Crystal & Space group & System & Method & Result & experimental value \\
\hline
cubic ReO$_{3}$ & Pm$\bar{3}$m, No. 221 & - & GGA-PBE & a 3.770 Å; theoretical density 7.256 g/cm^3; average distance from each atom to its closest neighbor 1.885 Å & a = 3.734 Å (simple cubic), density 7.38 g/cm³ (D0_9) \\
ordered In$_{0.5}$Ga$_{0.5}$As & P3m1, No. 156 & under an applied pressure of 6 GPa & GGA-PBEsol & a 4.023 Å; c lattice constant 6.684 Å; theoretical density 5.928 g/cm^3; average distance from each atom to its closest neighbor 2.437 Å; average distance from the As site to its 4 nearest neighbors 2.480 Å & - \\
Mn$_{2}$CaAs$_{2}$ & P$\bar{3}$m1, No. 164 & +2% biaxial strain parallel to (0001) & GGA-PBE & a 4.242 Å; c lattice constant 6.891 Å; theoretical density 4.635 g/cm^3; average distance from each atom to its closest neighbor 2.566 Å; shortest Ca–X distance (X in the first shell) 3.046 Å; maximum first-shell bond length around calcium 3.046 Å & unstrained Mn2CaAs2 (trigonal CaAl2Si2-type, P-3m1): a = 4.238, c = 7.033 Å (300 K, hexagonal setting, powder XRD Rietveld) \\
Al$_{2}$GaAs$_{3}$ & P3m1, No. 156 & -1% biaxial strain parallel to (11$\bar{2}$0) & r²SCAN & a 3.989 Å; c lattice constant 19.45 Å; theoretical density 4.285 g/cm^3; average distance from each atom to its closest neighbor 2.438 Å; shortest Ga–X distance (X in the first shell) 2.439 Å; maximum first-shell bond length around gallium 2.454 Å & - \\
Pb2OFCl & Cmme & +1.6% biaxial strain in the (001) plane & GGA-PBE & a 5.928 Å; unit-cell edge length b 13.05 Å; c lattice constant 5.839 Å; theoretical density 7.132 g/cm^3; average distance from each atom to its closest neighbor 2.552 Å; shortest O–X distance (X in the first shell) 2.348 Å & Pb2OFCl (Cmme): a = 5.729, b = 12.56, c = 5.729 Å (diffraction, on the paper's own axes) \\
Mo$_{2}$MnCuO$_{8}$ & P$\bar{1}$, No. 2 & - & PBE+U & a 6.541 Å; unit-cell edge length b 7.039 Å; c lattice constant 7.673 Å & - \\
MnNbZr & Imma, No. 74 & -0.8% [001] uniaxial strain & GGA-PBE & a 5.315 Å; unit-cell edge length b 5.539 Å; c lattice constant 7.036 Å; theoretical density 7.667 g/cm^3; average distance from each atom to its closest neighbor 2.698 Å; shortest Nb–X distance (X in the first shell) 2.603 Å & - \\
trigonal Te & - & - & GGA-PBE & a 4.510 Å; c lattice constant 5.961 Å; theoretical density 6.054 g/cm^3; average distance from each atom to its closest neighbor 2.893 Å; shortest Te–X distance (X in the first shell) 2.893 Å; maximum first-shell bond length around tellurium 3.505 Å & a = 4.457, c = 5.929 Å (selenium type, hexagonal), density 6.24 g/cm³ (hexagonal-rhombohedral, 293 K) \\
VTi$_{3}$O$_{8}$ & Cmmm, No. 65 & +1.2% biaxial strain parallel to (100) & GGA-PBEsol & a 6.433 Å; unit-cell edge length b 6.572 Å; c lattice constant 5.898 Å; theoretical density 4.296 g/cm^3; average distance from each atom to its closest neighbor 1.935 Å; shortest Ti–X distance (X in the first shell) 1.943 Å & - \\
15R-SiC & - & - & GGA-PBEsol & a 3.080 Å; c lattice constant 37.79 Å; theoretical density 3.216 g/cm^3; average distance from each atom to its closest neighbor 1.886 Å; minimum nearest-neighbour distance for Si 1.885 Å & a = 3.08, c = 37.801 Å (15R), density 3.21 g/cm³ (15R) \\
InGe$_{2}$SbS$_{5}$ & - & freestanding sheet & r²SCAN & a 3.845 Å; average distance from each atom to its closest neighbor 2.646 Å; thickness between the outermost atoms 12.44 Å & - \\
HfSnSiO$_{6}$ & P2, No. 3 & - & GGA-PBEsol & a 5.596 Å; unit-cell edge length b 6.310 Å; c lattice constant 5.710 Å; theoretical density 3.889 g/cm^3; average distance from each atom to its closest neighbor 1.760 Å; conventional unit-cell parameter β 116.9 ° & - \\
SnSi4C5 & R3m & at 12 GPa & GGA-PBE & a 3.133 Å; c lattice constant 38.71 Å; theoretical density 4.408 g/cm^3; average distance from each atom to its closest neighbor 1.877 Å; shortest C–X distance (X in the first shell) 1.819 Å; maximum first-shell bond length around carbon 2.035 Å & - \\
MgSi$_{3}$ & P$\bar{6}$m2, No. 187 & - & GGA-PBE & a 3.043 Å; c lattice constant 8.256 Å; theoretical density 2.723 g/cm^3; average distance from each atom to its closest neighbor 2.650 Å & - \\
ordered GaSe$_{0.5}$S$_{0.5}$ & R3m, No. 160 & under an applied pressure of 3 GPa & PBE+D3(BJ) & a 3.638 Å; c lattice constant 22.42 Å; theoretical density 4.854 g/cm^3; average distance from each atom to its closest neighbor 2.392 Å; shortest Ga–X distance (X in the first shell) 2.357 Å; maximum first-shell bond length around gallium 2.434 Å & - \\
NiCo$_{2}$Fe$_{3}$ & P$\bar{3}$m1, No. 164 & +1.5% biaxial strain parallel to (0001) & GGA-PBEsol & a 4.016 Å; c lattice constant 4.804 Å; theoretical density 8.518 g/cm^3; average distance from each atom to its closest neighbor 2.400 Å; shortest Ni–X distance (X in the first shell) 2.402 Å; maximum first-shell bond length around nickel 2.461 Å & - \\
Al$_{2}$CoMn & P4/mmm, No. 123 & -1.2% biaxial strain parallel to (110) & GGA-PBEsol & a 4.074 Å; c lattice constant 2.801 Å; theoretical density 5.996 g/cm^3; average distance from each atom to its closest neighbor 2.472 Å; shortest Al–X distance (X in the first shell) 2.472 Å; maximum first-shell bond length around aluminum 2.472 Å & - \\
Y$_{2}$GeSnO$_{7}$ & Cm, No. 8 & - & GGA-PBE & a 6.916 Å; unit-cell edge length b 9.435 Å; c lattice constant 5.277 Å; theoretical density 4.735 g/cm^3; average distance from each atom to its closest neighbor 1.923 Å; conventional unit-cell parameter β 101.4 ° & - \\
hexagonal Ti$_{5}$Si$_{3}$ & - & - & GGA-PBEsol & a 7.401 Å; c lattice constant 5.070 Å; theoretical density 4.469 g/cm^3; average distance from each atom to its closest neighbor 2.544 Å & a = 7.47 Å (hP16), density 4.32 g/cm³ (pycnometry) \\
Zr$_{2}$HfLi & Pmm2, No. 25 & +1.5% [001] uniaxial strain & GGA-PBEsol & a 2.993 Å; unit-cell edge length b 5.039 Å; c lattice constant 5.582 Å; theoretical density 7.257 g/cm^3; average distance from each atom to its closest neighbor 2.993 Å; shortest Li–X distance (X in the first shell) 2.993 Å & - \\
Ta & Im$\bar{3}$m, No. 229 & - & r²SCAN & a 3.308 Å; theoretical density 16.60 g/cm^3; average distance from each atom to its closest neighbor 2.865 Å; shortest Ta–X distance (X in the first shell) 2.865 Å; maximum first-shell bond length around tantalum 2.865 Å & a = 3.302 Å (bcc, 293 K), density 16600 kg/m³ (at STP) \\
1T-SnSSe & - & - & PBE+D3(BJ) & a 3.754 Å; c lattice constant 5.912 Å; theoretical density 5.287 g/cm^3; average distance from each atom to its closest neighbor 2.643 Å & - \\
MoCoS$_{2}$Se$_{2}$ & - & freestanding sheet, in-plane uniaxial ε = -3%, ⊥ shortest lattice translation & GGA-PBE & a 3.197 Å; unit-cell edge length b 5.657 Å; average distance from each atom to its closest neighbor 2.345 Å; thickness between the outermost atoms 3.213 Å; shortest Co–X distance (X in the first shell) 2.257 Å; maximum first-shell bond length around cobalt 2.459 Å & - \\
ordered Ge$_{0.5}$Si$_{1.5}$C$_{3}$ & R3m, No. 160 & under an applied pressure of 0.5 GPa & rev-vdW-DF2 & a 2.813 Å; c lattice constant 44.29 Å; theoretical density 3.758 g/cm^3; average distance from each atom to its closest neighbor 1.743 Å; shortest Si–X distance (X in the first shell) 1.818 Å; maximum first-shell bond length around silicon 2.385 Å & - \\